Nb$_2$K$_4$S$_{11}$ (space group Pca2$_1$, #29) by vdW-DF3-opt2 → unit-cell edge length a 13.066 Å, b-axis lattice constant 7.385 Å, c lattice constant 17.756 Å; vs experiment: a = 13.107, b = 7.471, c = 17.966 Å (293 K, diffraction, on the paper's own axes)
Sn$_2$ZnSr$_2$OS$_6$ (space group P$\bar{4}$2$_1$m, #113) by DFT-r2SCAN → calculated E$_g$ 2.5 eV; vs experiment: band gap 3.52 eV (tetragonal)
chalcopyrite AlAgTe$_2$ by B3LYP → calculated E$_g$ 2.2 eV; vs experiment: band gap 2.35 eV
AlB2-type CrB$_2$ by LAK → spin moment at the Cr site 2.13 μ_B; vs experiment: ordered moment 0.5 μB (for Cr, in a cycloidal order, by neutron scattering, on a very thin sample)
Nb$_2$Mg$_4$O$_9$ (space group P$\bar{3}$c1, #165) by RPBE → mean atomic volume 11 Å3/atom; vs experiment: volume 10.79 Å³/atom (diffraction)
HgTlCl$_3$ (space group Pnma, #62), at the r2SCAN+rVV10 geometry by CAM-B3LYP → calculated E$_g$ 6.2 eV; vs experiment: band gap 2.74 eV (single crystal, 292 K, optical absorption edge)
Ga$_3$Ce$_3$Ge$_2$O$_{10}$S$_3$ (space group P$\bar{6}$2c, #190) by DFT-PBEsol → formation energy per atom -2.1 eV per atom
hexagonal Laves phase Al$_2$Zr by SCAN → mean atomic volume 18 Å3/atom
Cr$_2$MgO$_4$ (space group Cmcm, #63) by r²SCAN+rVV10 → modulus of elasticity in shear (isotropic) 109 GPa, polycrystalline Young's modulus E 279 GPa, Poisson's ratio of a randomly oriented polycrystal 0.278, elastic stiffness c11 401 GPa, elastic stiffness c12 130 GPa, elastic stiffness c13 81.8 GPa
orthorhombic Sb$_2$Se$_3$ (space group Pnma, #62) by DFT-HSE06 → calculated E$_g$ 1.5 eV; vs experiment: band gap 1.2 eV (orthorhombic, 0 K, approximate)
CoB (space group Pnma, #62) by DFT-r2SCAN → unit-cell edge length a 5.122 Å, b-axis lattice constant 3.046 Å, c lattice constant 3.887 Å; vs experiment: a = 5.243, b = 3.037, c = 3.948 Å (diffraction, on the paper's own axes)
ReO3-type ScF$_3$ by HSE06+D3 → clamped-ion dielectric permittivity ε(∞) 2.02
zinc-blende AlAs (space group F-43m) by rVV10 → mean atomic volume 24 Å3/atom; vs experiment: volume 22.67 Å³/atom (diffraction)
BeI2 (space group I41/acd) by r²SCAN+D3 → formation energy per atom -0.6 eV per atom; vs experiment: BeI2 (phase not stated): formation enthalpy -192.5 kJ/mol, or -0.665 eV/atom (298.15 K)
chalcopyrite-type ZnGeP$_2$ by HSEsol → mean atomic volume 20 Å3/atom; vs experiment: volume 20.05 Å³/atom (diffraction)
pyrite-type MnSe$_2$ by PBE0 → formation energy per atom -0.7 eV per atom; vs experiment: formation enthalpy -180.5 kJ/mol (298 K)
BiPS$_4$ (space group Ibca, #73) by revTPSS → formation energy per atom -0.3 eV per atom
W5Si3-type V$_5$Si$_3$ by vdW-DF-cx → formation energy per atom -0.6 eV per atom; vs experiment: formation enthalpy -462.2 kJ/mol, or -0.5988 eV/atom (tetragonal)
EuO (space group Fm$\bar{3}$m, #225) by r²SCAN0 → magnetic moment per atom 3.5 μ_B/atom; vs experiment: saturation moment per atom 3.4 μB (NaCl type, 0 K)
La4InSbS9 (space group P41212), on the r2SCAN structure by CAM-B3LYP → calculated minimum direct energy gap 6.00 eV; vs experiment: optical gap 2.07 eV
TiN by OFR2 (remark: without LO-TO splitting) → highest Γ-point phonon frequency 532 1/cm
Cr$_2$NiO$_4$ (space group Fd$\bar{3}$m, #227) by DFT-HSE06 → elastic stiffness c33 260 GPa, elastic stiffness c44 87.7 GPa, elastic stiffness c66 87.7 GPa; vs experiment: C44 83.5 GPa (spinel)
rhombohedral SbI3 (space group R-3) by vdW-DF2 → mean atomic volume 47 Å3/atom; vs experiment: volume 42.20 Å³/atom (diffraction)
CaGeO$_3$ perovskite (space group Pnma, #62) by r²SCAN+rVV10 → mean atomic volume 10 Å3/atom; vs experiment: volume 10.32 Å³/atom (diffraction)
InHfPd$_2$ (space group Fm$\bar{3}$m, #225) by LAK → magnetic moment per atom 0.0 μ_B/atom
Rb2TeI6 (space group Fm-3m) by MS2 → mean atomic volume 45 Å3/atom
RhSi (space group P2$_1$/c, #14) by optB86b-vdW → unit-cell edge length a 4.596 Å, b-axis lattice constant 4.586 Å, c lattice constant 5.590 Å, angle between the a and c axes 115.39 degrees; vs experiment: a = 4.588, b = 4.568, c = 5.535 Å (on the paper's own axes)
VMgLiO$_4$ (space group Cmcm, #63) by DFT-PBEsol → calculated minimum direct energy gap 3.60 eV; vs experiment: band gap 3.43 eV (powder, UV-Vis diffuse reflectance)
B2 GaRu (space group Pm$\bar{3}$m, #221) by optB86b-vdW → mean atomic volume 14 Å3/atom; vs experiment: volume 13.64 Å³/atom (diffraction)
CuSe$_3$Br (space group Pmna, #53) by optB86b-vdW → elastic stiffness c33 62.8 GPa, elastic stiffness c44 15.1 GPa, elastic stiffness c66 10.9 GPa
3R-CrCuO$_2$ by r²SCAN+rVV10 → energy of cohesion 5.19 eV per atom
monoclinic Al$_2$SrO$_4$ by PBE+D3 → formation energy per atom -3.1 eV per atom; vs experiment: formation enthalpy -2338.9 kJ/mol (298 K)